Simulation summary

## ordered Ga₀.₅Al₀.₅As [#160], lattice parameters set to GaAlP₂ values
HSE06@PBE results
calculated minimum direct energy gap: 2.192 eV

## Bi2TeSe [P3m1], -1% biaxial strain in the (0001) plane
HSE06@PBE results
remark: doubtful: the k-points may have missed a band edge, or a crossing of bands
calculated minimum direct energy gap: 0.452 eV

## WMoS2Se2 [P-6m2]
PBE results
calculated minimum direct energy gap: 1.183 eV
experimental value: WMoS2Se2 (alloy, P63/mmc): optical gap 1.74 eV (nanostructure, UV-Vis absorbance)

## barium potassium sulfide BaK₂S₂ [#164]
GW (G₀W₀@PBEsol) results
calculated minimum direct energy gap: 4.350 eV